First-principles data

- ordered Sn$_{1.5}$Ge$_{1.5}$As$_4$ (R3), under uniaxial strain of -3% in the [0001] direction, other dimensions fixed: LDA calculated energy gap 0.00 eV
- Zn$_4$S$_3$O (Cm), under biaxial strain of -2.4% in the (010) plane: HSE06@PBE calculated energy gap 1.98 eV
- SnGeSi4 (P-1): LDA calculated energy gap 0.46 eV
- rock-salt NaF (Fm-3m): GW (G0W0 from PBE) calculated energy gap 11.08 eV [lab value: band gap = 11.5 eV]
- tetragonal perovskite PbTiO$_3$, under biaxial strain of -1.2% in the (100) plane: revPBE calculated energy gap 2.02 eV
- CaZnO$_2$ (calcium zinc oxide) (R3m): PBE calculated energy gap 1.63 eV
- cubic LaScO$_3$: GW (G0W0 from PBE) calculated energy gap 3.54 eV [lab value: LaScO3 (Pnma): band gap = 6.0 eV (onset of optical conductivity)]
- Fe$_3$AsO$_7$ (R3m), NM calculation: rSCAN calculated energy gap 0.00 eV
- TiSiC$_2$ (P6$_3$mc): PBE calculated energy gap 1.02 eV
- WMoSe4, sheet, +1.5% biaxial strain in its plane: PBE calculated energy gap 1.47 eV
- ordered In$_{0.5}$Al$_{0.5}$P$_{0.5}$Sb$_{0.5}$ (Pmm2), uniaxial [001] strain of -1%: HSE06@PBE calculated energy gap 0.89 eV
- ZnO (zinc oxide), under biaxial strain of +1.5% in the (0001) plane: B3LYP calculated energy gap 2.89 eV [lab value: unstrained ZnO (wurtzite, P63mc): band gap = 3.37 eV (bulk)]
- BaPd$_2$As$_2$ (barium palladium arsenide) (C2/m): PBE calculated energy gap 0.00 eV [lab value: BaPd2As2 (P4/mmm): band gap = 0 eV (a metal, no gap)]
- wurtzite SiGe (P63mc), -1.2% biaxial strain in the (11-20) plane: LDA calculated energy gap 0.15 eV [lab value: Si0.5Ge0.5 (alloy, amorphous): optical gap = 1.45 eV (film, hydrogenated a-Si,Ge:H, about 50 at.% Ge, glow discharge, Tauc plot)]
- CdHgTe2 (P3m1): HSE06 calculated energy gap 0.40 eV
- ordered Sn$_{0.5}$Si$_{0.5}$O$_2$ (Cc): PBE+D3(BJ) calculated energy gap 2.80 eV
- Hf$_2$ZrS$_6$ (hafnium zirconium sulfide) (C2/m), under biaxial strain of +3% in the (001) plane: r²SCAN+rVV10 calculated energy gap 1.19 eV
- Li$_3$Ge (lithium germanide) (Fm$\bar{3}$m), using the Li$_3$Pb cell parameters: PBE calculated energy gap 0.00 eV
- Ta$_2$Mo$_3$Co$_3$ intermetallic (Amm2): r²SCAN calculated energy gap 0.00 eV
- Sr$_2$ZrRuO$_6$ (strontium zirconium ruthenium oxide) (P4/mbm), under uniaxial strain of +2% in the [110] direction, other dimensions fixed: r²SCAN calculated energy gap 0.00 eV
- ordered SnGe$_{0.5}$Si$_{1.5}$N$_4$ (Pm): HSE06@PBE calculated energy gap 3.17 eV
- RbWN$_2$F (P4/mmm): LDA calculated energy gap 0.00 eV
- MoSTe (R3m): HSE06@PBE calculated energy gap 0.75 eV
- HfSiO$_4$ (I4$_1$/a), using the HfGeO$_4$ cell parameters: HSE06@PBE calculated energy gap 6.62 eV [lab value: unstrained HfSiO4 (amorphous): band gap = 6.0 eV]
- Ru2Nb3N5 (R-3m): r²SCAN+D3(BJ)-ATM calculated energy gap 0.00 eV
- LaAgV₂O₆ (P4/mmm): PBEsol calculated energy gap 0.00 eV
- W$_2$MoSi$_6$ (tungsten molybdenum silicide) (C222), under biaxial strain of +1.6% in the (001) plane: PBEsol calculated energy gap 0.00 eV
- rhombohedral MoS$_2$, under biaxial strain of -0.5% in the (0001) plane: GW (G0W0 from PBEsol) calculated energy gap 1.14 eV
- orthorhombic GeS (Pnma): GW (G0W0 from PBEsol) calculated energy gap 1.39 eV [lab value: band gap = 1.77 eV (298 K)]
- Ti3VO8 (Immm): WC calculated energy gap 0.00 eV
- Sc$_2$Ge$_2$Te$_5$ (P$\bar{3}$m1): rev-vdW-DF2 calculated energy gap 0.63 eV
- Ta$_2$S$_5$ (tantalum sulfide) (C2/m): r²SCAN (remark: doubtful: the gap is so narrow that the bands may be crossed or inverted) calculated energy gap 0.08 eV